First-principles data

Mn3Ga (Pm-3n)
functional: r2SCAN+rVV10
remark: not the ground state; doubtful
density of states within about 0.2 eV of the Fermi level: 1.226 states/eV per atom
spin polarisation near the Fermi level: -28.14 %
largest spin moment on one atom: 2.710 μB
experiment: Mn3Ga (D0_22, I4/mmm): ordered moment = 3.29 μB (for Mn, 2b site, total magnitude, tilted 21 deg from c-axis, neutron diffraction)

zirconium ditelluride (P-3m1), +3% isotropic strain within the (0001) plane
functional: PW91
density of states within about 0.2 eV of the Fermi level: 0.293 states/eV per atom
mean Fermi velocity: 4.432 10⁵ m/s

Ni3Ag (Fm-3m)
functional: GGA-PBE
density of states within about 0.2 eV of the Fermi level: 1.477 states/eV per atom
mean Fermi velocity: 1.904 10⁵ m/s
spin polarisation near the Fermi level: -74.00 %
largest spin moment on one atom: 0.592 μB

Be3CdS2Te2 (R3m)
functional: GGA-PBE
density: 4.449 g/cm³
mean distance to the nearest neighbour: 2.323 Å
lattice constant a: 3.918 Å
lattice constant c: 38.64 Å
mean distance from the Cd site to its 4 nearest neighbours: 2.516 Å

Mg3ZnO4 (P-43m), -1% isotropic strain within the (001) plane
functional: PBE+D3(BJ)
volume: 12.1 Å³ per atom

Ba2ZrSnO6 (P4/mmm), +2.4% isotropic strain within the (110) plane
functional: LAK
remark: doubtful
hole mass (harmonic mean over directions): 1.338 m_e

CsCl-type LaMg
functional: revPBE
density of states within about 0.2 eV of the Fermi level: 1.021 states/eV per atom
mean Fermi velocity: 3.502 10⁵ m/s

MnNiP (P-62m), -1.6% isotropic strain within the (11-20) plane
functional: GGA-PBE
density of states within about 0.2 eV of the Fermi level: 0.622 states/eV per atom
spin polarisation near the Fermi level: -62.48 %
largest spin moment on one atom: 2.534 μB

GeSiO4 (F-43m), under 5 GPa pressure
functional: r²SCAN
remark: doubtful
hole mass (harmonic mean over directions): 1.969 m_e

rock-salt AgF (Fm-3m)
functional: PBE+SOC
mean Fermi velocity: 2.065 10⁵ m/s

TiW2NbSi4 (Pmm2), +0.8% uniaxial strain parallel to [100]
functional: PET-OMat-S (machine-learned potential)
energy relative to the unstrained cell: 0.187 meV/atom
uniaxial stress, positive in tension: 0.497 GPa

K4OI2 (I4/mmm)
functional: GGA-PBE
remark: doubtful: the differences between the cells may be largely numerical noise or rounding
mean electron mass: 0.35 electron masses

InBaH3 (Pm-3m), at the lattice parameters of LiBaH3
functional: GGA-PBEsol
remark: without LO-TO splitting
top optical phonon: 953 cm⁻¹

Zr6CN3 (R3), +2.25% uniaxial strain along [0001], other dimensions held
functional: LDA
density of states within about 0.2 eV of the Fermi level: 0.603 states/eV per atom
energy relative to the unstrained cell: 8.260 meV/atom
uniaxial stress, positive in tension: 8.194 GPa

Ti2SiGe (Pmmm), +1.5% shear strain between [010] and [001]
functional: GGA-PBEsol
density of states within about 0.2 eV of the Fermi level: 0.574 states/eV per atom
energy relative to the unstrained cell: -0.327 meV/atom
shear stress: -0.406 GPa

Pt4S4Se3Te (P3m1), at the lattice parameters of Mo4S4Se3Te
functional: PBE+D3(BJ)
mean distance to the nearest neighbour: 2.510 Å
mean distance from the Pt site to its 6 nearest neighbours: 2.533 Å

Sr2Ca2V3O10 (I4/mmm)
functional: PBE+U
volume: 12.5 Å³ per atom

SnSiO4 (Cmmm)
functional: GGA-PBEsol
bulk modulus: 242 GPa

wurtzite aluminum antimonide (P6_3mc)
functional: GGA-PBEsol
mean electron mass: 0.15 electron masses
experiment: AlSb (zincblende, F-43m): electron mass = 0.39 m_e

GeSi2O6 (C222), +1% uniaxial strain parallel to [010]
functional: GGA-PBE
volume: 14.9 Å³ per atom

Ga2AlPAs2 (P3m1), +1% biaxial strain in the (0001) plane, other dimensions held
functional: GGA-PBE
computed smallest direct gap: 0.664 eV

calomel (mercury(I) chloride)
functional: LDA
computed smallest direct gap: 2.914 eV

Sn3SiO8 (Cmmm), under 5 GPa pressure
functional: HSE06
computed band gap: 3.12 eV

CsKF2 (P4/mmm), at the lattice parameters of CsRbF2
functional: GGA-PBEsol
remark: without LO-TO splitting
top optical phonon: 183 cm⁻¹

BaPbZr2O6 (Pmm2)
functional: SevenNet-l3i5 (machine-learned potential)
volume: 15.4 Å³ per atom

rutile titanium dioxide (P4_2/mnm), +1.2% isotropic strain within the (001) plane
functional: Buckingham (force field)
energy relative to the unstrained cell: 4.014 meV/atom
mean in-plane stress, positive in tension: 5.205 GPa

Al3AsSb2 (Imm2)
functional: GGA-PBEsol
energy of formation: -0.21 eV per atom

GaBNP (P-6m2)
functional: rev-vdW-DF2
energy of formation: 1.48 eV per atom

Ba2TiPbO6 (Amm2), -0.75% isotropic strain within the (001) plane
functional: r²SCAN
energy relative to the unstrained cell: 1.583 meV/atom
mean in-plane stress, positive in tension: -2.041 GPa

GeS, sheet, -1.5% uniaxial strain along a shortest lattice vector
functional: revPBE+SOC
ionization potential: 5.06 eV

titanium disilicide (Immm)
functional: RPBE
volume: 14.4 Å³ per atom
experiment: TiSi2 (Fddd): volume = 14.14 Å³/atom (diffraction)

In4AlSb5 (R3m)
functional: MACE-MPA-0 (machine-learned potential)
elastic constant C44: 15.25 GPa